How well do first-principles methods describe C4H8Br4O2Sn (Pbcn)?

Volume: calculated: r2SCAN+rVV10 14.19 Å³/atom | lab: 14.56 Å³/atom (298 K, diffraction)